First-principles data

| crystal | space group | case | method | remark | result | experiment |
|---|---|---|---|---|---|---|
| La5Si2Bi2 | Cmce | - | r²SCAN+rVV10 | - | maximum local magnetic moment 0.46 μB; magnetisation μ0M 0.09 T; Fermi-level spin polarization magnitude 8 % | - |
| ZrSc4N5(110) surface | I4/mmm | - | r2SCAN | on (110), next to N and Zr | Ea(H2* dissociation, r2SCAN) 0.53 eV; dissociative adsorption barrier of gas-phase H2 (r2SCAN) 0.398 eV; H2 dissociated-state energy with the fragments next to each other (r2SCAN meta-GGA) 0.01 eV; r2SCAN saddle-point energy for H2 dissociation 0.40 eV | - |
| FeAl6 | Cmcm | (221) surface, no spin | r2SCAN | - | surface energy γ 1.3 J/m² | - |
| V3Sb4 | C2/m | - | r²SCAN+rVV10 | - | bulk modulus 72 GPa | - |
| ZnNi2Gd2 | Immm | - | r2SCAN | - | V/N 18 Å³ per atom | - |
| GaLaSe2 | R-3m | - | r²SCAN+rVV10 | - | V/N 29 Å³ per atom | - |
| Al11Sc12SbN24(12-1) surface | Pm | - | r2SCAN | - | surface energy γ 1.6 J/m² | - |
| Sb16Se21S3 | P-1 | point defect O_i | r²SCAN+rVV10, against HSE06's band edges | - | position of the defect's donor level below E_CBM 1.25 eV; acceptor level above the VBM 0.46 eV; deepest defect energy level (above the VBM or below the CBM, whichever is closer) 0.46 eV | - |
| Zr2ScSb | P4_2/mmc | - | r²SCAN+rVV10 | - | shear modulus G 42 GPa; E 111 GPa | - |
| HfSiAs | P4/nmm | - | r2SCAN | - | V/N 18 Å³ per atom | - |
| BiEr7Na24Br48 | P-1 | - | r²SCAN+rVV10 | - | E_f -1.9 eV per atom | - |
| LaHfSbO6 | P312 | (0001) surface, atoms: as cut, against: SiC | band alignment (HSE06, as a correction to r²SCAN) | - | HSE06 electron injection barrier from cubic SiC 6.31 eV; HSE06 valence band offset (hole barrier) from cubic SiC -3.27 eV; HSE06 minimum band offset with respect to cubic SiC -3.27 eV | - |
| SnCu2Tl2Te4 | Ibam | - | r²SCAN+rVV10 | - | E_f -0.2 eV per atom | - |
| Bi2CeO4Se | P4/mmm | - | HSE06 | - | calculated direct gap Eg^dir 1.50 eV; calculated band-gap energy (incl. SOC) 0.72 eV | - |
| InSc11Bi12O48 | C2 | - | r²SCANh | - | total magnetic moment per atom 0.0 Bohr magnetons per atom | - |
| Cu2O | Pn-3m | Ge on O's site | the study of a defect (r²SCAN, against HSE06's band edges) | - | E_form (mid-gap Fermi level, growth conditions favoring the defect) 4.53 eV | - |
| Be2GeSiP4 | I-4 | - | derived from a search for surface states (r²SCAN) | - | fraction of the bulk semilocal band gap retained at the surface 70 % | - |
| PbNi8Co3(PO4)8 | P1 | - | r²SCAN+U | - | E_f -2.0 eV per atom | - |
| GaCd2CuSe2S2 | Cm | - | r²SCAN+rVV10 | - | E_f -0.6 eV per atom | - |
| SnBrF(001) surface | P4/nmm | - | r²SCAN+rVV10 | the crystal distorts in a learned potential | depth of the conduction band minimum below the vacuum level in semilocal DFT 4.64 eV; ionisation energy I at the semilocal level 6.83 eV | - |
| Al4CdSb4S | Imm2 | - | r2SCAN | - | E_f -0.4 eV per atom | - |
| BaCa2(CO3)2F2 | Cmcm | - | r²SCAN+rVV10 | - | V/N 13 Å³ per atom | volume = 13.27 Å³/atom (diffraction) |
| GaIn3O6(21-31) surface | R-3 | - | r2SCAN | - | surface energy γ 1.3 J/m² | - |
| Ni5BaGe3 | Cmcm | - | r2SCAN | - | D_calc 7.71 g/cm^3; energy relative to the most stable decomposition products 3 meV/atom; energy of cohesion 4.50 eV per atom; DOS at the Fermi level 0.50 per eV per atom | - |